DFT results

Compound & Space group & Case & measured & Method & Result \\
\hline
Mg2Hg2BeZn3S8 & Pm, monoclinic & - & - & HSE06 & theoretical smallest direct gap 2.070 eV; median energy of the optical transitions 7.273 eV \\
PbSeS & P4/mbm, tetragonal & - & - & HISS+SOC & theoretical smallest direct gap 1.011 eV \\
BaCaAl2O5 & Cm & - & - & HSE06 & theoretical smallest direct gap 4.487 eV; median energy of the optical transitions 11.24 eV \\
Rb2AuCuTe2 & C2/m, monoclinic & - & - & LDA & theoretical smallest direct gap 1.215 eV \\
BiSe2 & P-1, triclinic & at 4 gigapascals & - & HSE12+SOC & theoretical smallest direct gap 0.377 eV \\
KBaAgHfS4 & P-42c, tetragonal & - & - & GGA-PBEsol & theoretical smallest direct gap 1.495 eV \\
SrPbO3 & Imma, orthorhombic & - & SrPbO3 (Pnma): band gap 1.76 eV (optical) & HSEsol & theoretical smallest direct gap 1.201 eV \\
Cu2InGaS4 & I-42m, tetragonal & at 4.5 gigapascals & - & HSE06 & theoretical smallest direct gap 1.697 eV; hole mass (harmonic mean over directions) 0.431 m_e \\
Mg2Cd4Se5S & P1, triclinic & lattice parameters set to Mg2Hg4Se5S values & - & HSE06 & theoretical smallest direct gap 2.124 eV; hole mass (harmonic mean over directions) 0.376 m_e \\
C3H8ClNO4 & P21/c & at 4 GPa & - & PBE0 & theoretical smallest direct gap 9.306 eV \\
HfOSe & P4/nmm, tetragonal & (110) in-plane biaxial strain of -0.75% & - & r²SCAN & theoretical smallest direct gap 1.305 eV \\
BeNa2GeS4 & I-4, tetragonal & lattice parameters set to BeAg2GeS4 values & - & MS2 & theoretical smallest direct gap 3.830 eV \\
AgZn2InSe4 & Pm, monoclinic & - & - & HSE06 & theoretical smallest direct gap 0.568 eV \\
KTlCdSnSe4 & I222, orthorhombic & lattice parameters set to KTlCdSnTe4 values & - & HSE06 & theoretical smallest direct gap 2.846 eV \\
Li2MgSiS4 & I-4, tetragonal & +2% biaxial strain in (001), no Poisson relaxation & - & B1WC & theoretical smallest direct gap 4.703 eV \\
Mg2AgAlTe4 & I-42m, tetragonal & - & - & HSE06 & theoretical smallest direct gap 2.631 eV; hole mass (harmonic mean over directions) 0.481 m_e \\